Simulation summary

compound; space group; system; experimental value; functional; remark; result
Y2Cu2GeSn; P3m1; -; -; SCAN; -; volume per atom 19.8 Å³/atom
Zn3SnS2Se2; Cmmm; -; -; vdW-DF-cx; -; electronic density of states near the Fermi level (within about 0.2 eV) 0.167 states/eV per atom
CaClI; C2/m; +3% uniaxial strain along [001], other dimensions held; -; HSE06+D3; -; "average nearest-neighbor distance 2.894 Å; shortest Ca nearest-neighbour distance 2.762 Å; largest Ca–ligand distance in the first coordination shell 2.776 Å"
LaTaN2O; Ima2; -; -; DFT (PBEsol); -; "a-axis length 7.868 Å; unit cell dimension b 5.767 Å; c lattice constant 5.739 Å; D_calc 9.281 g/cm³; average nearest-neighbor distance 2.095 Å"
B3N2P; I-4m2; -; -; DFT (PBEsol); -; "arithmetic mean of the Voigt and Reuss shear moduli 252.7 GPa; E_Hill 579.8 GPa; c11 611.5 GPa; c12 52.22 GPa; c13 143.3 GPa"
Cu6In2N; Fm-3m; -; -; SOGGA; without LO-TO splitting; highest-frequency Γ mode without LO–TO splitting 406 1/cm
InBSb2; P-4m2; under uniaxial strain of +1.6% in the [001] direction; -; DFT-LDA; -; "electronic density of states near the Fermi level (within about 0.2 eV) 0.127 states/eV per atom; ΔE vs. the undeformed cell 1.728 meV atom⁻¹; tension-positive uniaxial stress 1.245 GPa"
MnSe; R-3m; -; -; HSE06 hybrid DFT; -; largest local spin magnetic moment μ_spin 4.575 Bohr magnetons
chalcopyrite copper gallium diselenide; -; (100)-plane biaxial strain: +1%; -; HSE06 hybrid DFT; -; lowest zone-center optical phonon frequency (negative if imaginary) 64.60 1/cm
Nb2MoPt; Fm-3m; -; -; HSE06 hybrid DFT; -; enthalpy of formation -0.26 eV per atom
YAl2CNO; R-3m; lattice parameters set to ScAl2CNO values; -; GW (G0W0 from r2SCAN); -; calculated E_gap 0.82 eV
hexagonal delafossite ScCuO2; -; under +3.38% shear between [0001] and [11-20]; unstrained ScCuO2 (phase not stated): optical gap 3.3 eV; HSE06 hybrid DFT; -; calculated E_gap 3.69 eV
SrNbP2O8; C2/m; -; -; r2SCAN meta-GGA; -; lowest zone-center optical phonon frequency (negative if imaginary) 31.10 1/cm
ScPd2Ga2; P-3m1; -; -; HSE06 hybrid DFT; -; electronic density of states near the Fermi level (within about 0.2 eV) 0.252 states/eV per atom
NbAgNi4; F-43m; -; -; PET-OMat-S (machine-learned potential); -; bulk modulus B 188 GPa
zircon-type hafnium silicate; -; (100)-plane biaxial strain: +1%; unstrained HfSiO4 (I41/amd): highest zone-centre phonon 1022 cm⁻¹ (powder, Raman spectroscopy); DFT (PBEsol); without LO-TO splitting; highest-frequency Γ mode without LO–TO splitting 985 1/cm
InSb3SeTe5; R3m; -; -; r2SCAN+D3(BJ); -; lowest zone-center optical phonon frequency (negative if imaginary) 15.87 1/cm
gadolinium orthogallate; C2/m; -; -; vdW-DF-cx+U; -; largest local spin magnetic moment μ_spin 6.845 Bohr magnetons
ZrTiSi; P-62m; -; -; PET-MAD-S 1.6 (machine-learned potential); -; lowest zone-center optical phonon frequency (negative if imaginary) 141.6 1/cm
Ba2CuZn; R3m; at 1.5 GPa; -; SevenNet-l3i5 (machine-learned potential); without LO-TO splitting; highest-frequency Γ mode without LO–TO splitting 193 1/cm
Sc2ZnSnO6; R3; under uniaxial strain of +2% in the [0001] direction; -; DFT (PBEsol); -; volume per atom 11.6 Å³/atom
Pt4Zn; I4/m; -; -; HISS; -; lowest zone-center optical phonon frequency (negative if imaginary) 99.43 1/cm
BaMgAg2In; I-4m2; -; -; HSE06 hybrid DFT; -; enthalpy of formation -0.28 eV per atom
SrAgIn; C2/m; -; -; HSE06 hybrid DFT; -; calculated E_gap 0.00 eV
Mg6In2N; Fm-3m; -; -; WC; -; enthalpy of formation -0.33 eV per atom
yttrium niobate; P2/c; -; YNbO4 (C2/c): volume 12.22 Å³/atom (diffraction); r2SCAN meta-GGA; -; volume per atom 12.2 Å³/atom
BaB2SiS6; P1; -; -; optB86b-vdW; doubtful; hole conductivity effective mass (directional harmonic mean) 2.753 mₑ
MnSe2; P63/mmc; on the lattice of VSe2; MnSe2 (P-3m1): saturation moment per atom 1.3 μB (monolayer, film, approximate, MBE-grown on GaSe-seeded GaAs); r2SCAN+SOC; -; total magnetic moment per atom 1.00 μB/atom
Ni3SnN; Pm-3m; -; -; BLYP; -; volume per atom 12.6 Å³/atom
germanium diarsenide; Pa-3; -; -; HSE06 hybrid DFT; -; electronic density of states near the Fermi level (within about 0.4 eV) 0.277 states/eV per atom
Nb3SeS8; C2/m; -; -; rVV10; doubtful: the cell and its end members may not have kept one structure; ΔH_mix relative to SeS2 (C2) and NbS2 (C2) 102.8 meV atom⁻¹
Ta3Nb2Zn; P4/mmm; -; -; SevenNet-l3i5 (machine-learned potential); -; volume per atom 17.8 Å³/atom